Calculated properties

| Formula | Symmetry | Case | Theory | Theoretical band gap [eV] | observed |
|---|---|---|---|---|---|
| TaMo | - | (010) film, ~14 Å thick ({110} of the parent cubic lattice), outermost Ta replaced by Ti | GGA-PBEsol | 0.00 | - |
| Ti | - | (10-10) film, thickness ≈ 13 Å, Ag substituted for the outermost Ti | GGA-PBEsol | 0.00 | - |
| Al3Sb2As | P3m1 | (11-20) surface, 4.3 Å film | HSE06@PBE | 2.24 | - |
| AgCl | - | (001) film, film thickness ~11 Å | GGA-PBEsol | 0.92 | - |
| HfO2 | P42/nmc | - | GGA-PBE | 4.75 | HfO2 (phase not stated): band gap = 5.6 eV (approximate, gate dielectric) |
| wurtzite AlN (10-10) | P6_3mc, no. 186 | 8.1-Å-thick slab | HSE06@PBE | 3.75 | bulk AlN (wurtzite, P63mc): band gap = 6.2 eV (300 K, direct) |
| Al3PAsSb (010) | Cm, no. 8 | 6.1-Å-thick slab | GGA-PBEsol | 0.16 | - |
| InGaSe2 | R3m | - | r2SCAN+D3(BJ) | 0.77 | - |
| ordered Ga0.5Al0.5N (010) | Cm, no. 8 | 4.8-Å-thick slab | PBE0@PBE | 3.52 | - |
| BeCdSSe | R3m, no. 160 | - | PBE0@PBE | 3.61 | - |
| bcc Ta (001) | - | 9.8-Å-thick slab | GGA-PBE | 0.00 | bulk Ta (Im-3m): band gap = 0 eV (a metal, no gap) |
| r-BN | R3m, no. 160 | sheet, 4 monolayers | HSE | 5.37 | BN (R3m): optical gap = 6.15 eV (film, 1 layer, 4 K, deep-UV reflectance contrast) |
| LiCuClBr | P3m1, no. 156 | - | HSE | 3.20 | - |
| ordered LiBr0.5Cl0.5 | P4/mmm, no. 123 | - | GGA-PBEsol | 5.29 | - |
| CaHF (110) | F-43m, no. 216 | 7.7-Å-thick slab | GGA-PBEsol | 4.02 | - |
| Sb4P3I3 | - | sheet | HSE06@PBE | 0.99 | - |
| Ag2GeS3 | Cmc21 | - | r2SCAN0 | 2.59 | optical gap = 2.04 eV (extrapolated as for an indirect gap, at an unstated temperature, by diffuse reflectance, on a polycrystalline sample) |
| InGa3N4 | Cm | - | HSE06@PBE | 2.18 | In0.25Ga0.75N (alloy, wurtzite, P63mc): band gap = 2.71 eV (film, spectroscopic ellipsometry) |
| VW3Si8 (010) | Immm, no. 71 | 11.8-Å-thick slab | r2SCAN+rVV10 | 0.00 | - |
| GeSb2Se2Te2 | R3m, no. 160 | sheet, 1L nanosheet | HSE | 0.77 | - |
| Ga2AlAs3 | Imm2 | - | HSE06@PBE | 1.39 | - |
| low cristobalite (SiO2) | - | (001) surface plane, 8.9-Å-thick slab | HSE06@PBE | 5.48 | bulk SiO2 (quartz, P3121): band gap = 9.0 eV (approximate) |
| ordered AgBr0.25Cl0.75 | Pm-3m, no. 221 | - | B3LYP | 2.46 | - |
| Ga3As2P | I-4m2 | (100) surface, 6.0 Å film | DFT-LDA | 0.21 | - |